| Formula | Space group | System | Method | Remark | Result | experimental value |
|---|---|---|---|---|---|---|
| cuprite-type Ag2O | - | - | PBE+D3 | without LO-TO splitting | highest-frequency Γ mode without LO–TO splitting 523 1/cm | highest zone-centre phonon = 540 cm⁻¹ (powder, 300 K, far-infrared absorption) |
| CdCo4O5 | Cm | - | DFT-PBEsol | - | average nearest-neighbor distance at the 4-coordinate Co site 1.914 Å | - |
| layered alpha-LiAlO2 | - | - | PET-OMat-S (machine-learned potential) | without LO-TO splitting | highest-frequency Γ mode without LO–TO splitting 698 1/cm | - |
| In2GaAlN4 | P2_1 | sheared by +4.5% between the [100] and [010] axes | hybrid DFT (HSE06) | - | theoretical energy band gap 1.90 eV | - |
| TaSnS2Se2 | P3m1 | -2.4% equibiaxial strain in (0001) | optB88-vdW | - | N(E) within ~0.2 eV of EF 0.346 states/eV per atom; average in-plane stress (tensile positive) -4.006 GPa | - |
| NbW3S8 | Pmm2 | -1.2% uniaxial strain along [001] | r2SCAN+rVV10 | - | N(E) within ~0.4 eV of EF 0.219 states/eV per atom | - |
| Fe2PtNi | Cmmm | -3% uniaxial strain along [001], other dimensions held | DFT (LDA) | - | magnetization M 1.54 μB/atom | - |
| In4Sn | C2/m | - | DFT-PBE | - | N(E) within ~0.2 eV of EF 0.456 states/eV per atom | - |
| ordered ZnS0.875Te0.125 | P3m1 | under uniaxial strain of +1.2% in the [11-20] direction | DFT-PBEsol | - | volume per atom 20.3 Å^3/atom | - |
| ordered GaSe0.5S0.5 | P-6m2 | - | PET-MAD-S 1.6+D3(BJ) (machine-learned potential) | - | volume per atom 22.8 Å^3/atom | - |
| MgCdZnO3 | P3m1 | +1% equibiaxial strain in (11-20) | DFT (LDA) | - | electron band mass 0.20 m_0 | - |
| LiPdGaF6 | P-31c | -1% equibiaxial strain in (0001) | DFT (r2SCAN) | - | N(E) within ~0.4 eV of EF 0.566 states/eV per atom; strain energy per atom 1.034 meV/atom; average in-plane stress (tensile positive) -1.164 GPa | - |
| WS3 | P6/mmm | at a pressure of 2 GPa | SevenNet-0 (machine-learned potential) | - | volume per atom 26.5 Å^3/atom | - |
| 6H-SiC | P63mc | started as P63mc (form 2) | PBE+D3(BJ) | - | ΔE relative to P63mc (form 1) -0.14 meV/atom | - |
| Ni7Au | P4/mmm | under biaxial strain of -4.5% in the (001) plane, other dimensions fixed | SevenNet-l3i5 (machine-learned potential) | - | strain energy per atom 71.27 meV/atom; average in-plane stress (tensile positive) -24.24 GPa | - |
| RbCrV2O7 | P2/c | - | DFT (r2SCAN) | - | highest spin magnetic moment among all atomic sites 2.830 Bohr magnetons | - |
| CaAl2Pb2 | P-3m1 | - | DFT-PBEsol | - | mass density 6.302 g/cc; mean nearest-neighbour distance 2.883 Å; unit cell dimension a 4.529 Å; unit-cell parameter c 7.543 Å; average nearest-neighbor distance at the 4-coordinate Pb site 2.822 Å | - |
| MgZnO2 | P3m1 | -1.5% uniaxial strain along [11-20] | DFT-PBEsol | - | average transverse strain 0.552 % | - |
| Hf4S7Se | P3m1 | -2.25% biaxial strain in the (0001) plane | GW (G0W0@PBE) | - | theoretical lowest direct band-gap energy E_dir 1.407 eV | - |
| SnGeO4 | Pmn21 | +2% uniaxial strain along [100] | rigid-ion Morse (force field) | - | strain energy per atom 4.567 meV/atom; axial stress under uniaxial loading (tensile positive) 6.790 GPa | - |
| WMnZnAl9 | P-6m2 | - | SevenNet-0 (machine-learned potential) | - | second-order elastic constant C44 6.78 GPa | - |
| Ga2AlN3 | P6_3mc | - | MACE-MPA-0 (machine-learned potential) | - | lowest zone-centre optic mode frequency (negative when imaginary) 75.84 1/cm | - |
| K2Na2PBr | P4mm | - | PET-MAD-S 1.6 (machine-learned potential) | - | lowest zone-centre optic mode frequency (negative when imaginary) 53.61 1/cm | - |
| Mo2N | R-3m | - | DFT-PBE | - | volume per atom 12.1 Å^3/atom | Mo2N (I41/amd): volume = 11.76 Å³/atom (diffraction) |